{"formula": "Li", "sg": "Im-3m", "xc": "r²SCAN", "V/N [A^3/atom]": 21.2, "experiment": "volume 21.61 Å³/atom (293 K, diffraction)"}
{"formula": "Pb₂ZrHfO₆", "sg": "R3m", "case": "uniaxial strain ε = +0.8% along [0001]", "xc": "PET-OMAD-S (machine-learned potential)", "V/N [A^3/atom]": 14.4}
{"formula": "Sr₂HfMnO₆", "sg": "P4/mmm", "case": "under an applied pressure of 15 GPa", "xc": "SevenNet-l3i5 (machine-learned potential)", "remark": "not the ground state", "V/N [A^3/atom]": 12.0}
{"formula": "CuAu-ordered GaAlN₂", "case": "uniaxial strain ε = -2% along [001]", "xc": "revPBE+D3(BJ)", "V/N [A^3/atom]": 10.7}
{"formula": "CdMn2Te3", "sg": "P3m1", "case": "+2% uniaxial strain along [0001]", "xc": "MACE-MPA-0 (machine-learned potential)", "V/N [A^3/atom]": 26.3}
{"formula": "zinc-blende AlAs", "sg": "F-43m", "xc": "PET-MAD-S 1.6 (machine-learned potential)", "V/N [A^3/atom]": 22.9, "experiment": "volume 22.67 Å³/atom (diffraction)"}
{"formula": "Ga₄AlAs₅", "sg": "Cm", "case": "uniaxial strain ε = +2% along [010]", "xc": "GFN1-xTB (tight binding)", "V/N [A^3/atom]": 23.8}
{"formula": "AlIn₃N₄", "sg": "Imm2", "xc": "PBE+D3(BJ)", "V/N [A^3/atom]": 14.1}
{"formula": "Hf₂N₂S", "sg": "P-3m1", "xc": "TPSS", "V/N [A^3/atom]": 14.3}
{"formula": "Li₂AlPTe", "sg": "P4/mmm", "xc": "PET-OMat-S (machine-learned potential)", "V/N [A^3/atom]": 19.7}
{"formula": "PtNiGeSi", "sg": "P2₁/m", "xc": "GGA-PBEsol", "V/N [A^3/atom]": 14.1}
{"formula": "zinc-blende InBi", "xc": "PBE+D3(BJ)", "V/N [A^3/atom]": 38.2, "experiment": "InBi (P4/nmm): volume 29.88 Å³/atom (diffraction)"}
{"formula": "PtAu", "sg": "P4/mmm", "case": "biaxially strained by +0.5% in the (110) plane", "xc": "r²SCAN+rVV10", "V/N [A^3/atom]": 16.3}
{"formula": "Ca2SnPBr3", "sg": "P4/mmm", "xc": "GGA-PBEsol", "V/N [A^3/atom]": 28.6}
{"formula": "PtNiSi₂", "sg": "Pmn2₁", "case": "biaxially strained by -1% in the (001) plane", "xc": "GGA-PBE", "V/N [A^3/atom]": 13.7}
{"formula": "Tl₃Ge", "sg": "P6₃/mmc", "xc": "GGA-PBEsol", "V/N [A^3/atom]": 25.9}
{"formula": "AuAg3In2", "sg": "P-6m2", "case": "+3.6% biaxial strain in the (0001) plane", "xc": "GGA-PBEsol", "V/N [A^3/atom]": 19.5}
{"formula": "SnSi₄", "sg": "R3m", "xc": "GFN1-xTB (tight binding)", "V/N [A^3/atom]": 23.7}
{"formula": "ZrSe2", "sg": "I41/amd", "xc": "PBE+D3(BJ)", "V/N [A^3/atom]": 25.3}
{"formula": "Ga₄AlP₅", "sg": "Cm", "xc": "PET-OMat-S+D3(BJ) (machine-learned potential)", "V/N [A^3/atom]": 20.2}
{"formula": "Co₂₀Al₃C₆", "sg": "Fm-3m", "xc": "GGA-PBE", "V/N [A^3/atom]": 9.5}
{"formula": "CsCl-type ZrPd", "xc": "EAM (force field)", "V/N [A^3/atom]": 19.6}
{"formula": "V₂RuFe", "sg": "P4/mmm", "case": "biaxially strained by -1.6% in the (100) plane", "xc": "RPBE", "V/N [A^3/atom]": 13.0}
{"formula": "Mg3Cd4S2Se5", "sg": "R3m", "xc": "AM05", "V/N [A^3/atom]": 26.9}
{"formula": "Ti₂Co₂GeSi", "sg": "P-6", "case": "uniaxial strain ε = +1.5% along [0001]", "xc": "PET-OMat-S (machine-learned potential)", "V/N [A^3/atom]": 13.4}
{"formula": "Zr", "sg": "Fm-3m", "xc": "r²SCAN", "V/N [A^3/atom]": 23.2, "experiment": "Zr (Im-3m): volume 23.72 Å³/atom (diffraction)"}
{"formula": "Cd₂SeTe", "sg": "R3m", "case": "under an applied pressure of 3 GPa", "xc": "vdW-DF-cx", "V/N [A^3/atom]": 30.0}
{"formula": "AuPdSn₂", "sg": "P-3m1", "xc": "GGA-PBEsol", "V/N [A^3/atom]": 20.9}
{"formula": "HfTi3O8", "sg": "Immm", "case": "+0.75% biaxial strain in the (001) plane", "xc": "GFN1-xTB (tight binding)", "V/N [A^3/atom]": 9.8}
{"formula": "PdPtSn₈", "sg": "C222", "case": "uniaxial strain ε = -1.5% along [100]", "xc": "GGA-PBEsol", "V/N [A^3/atom]": 23.4}
{"formula": "MoSSe", "sg": "P-6m2", "case": "-1% uniaxial strain along [11-20]", "xc": "LDA", "V/N [A^3/atom]": 18.1}
{"formula": "CuAu-ordered GaAlAs₂", "sg": "P-4m2", "xc": "GFN1-xTB (tight binding)", "V/N [A^3/atom]": 22.8}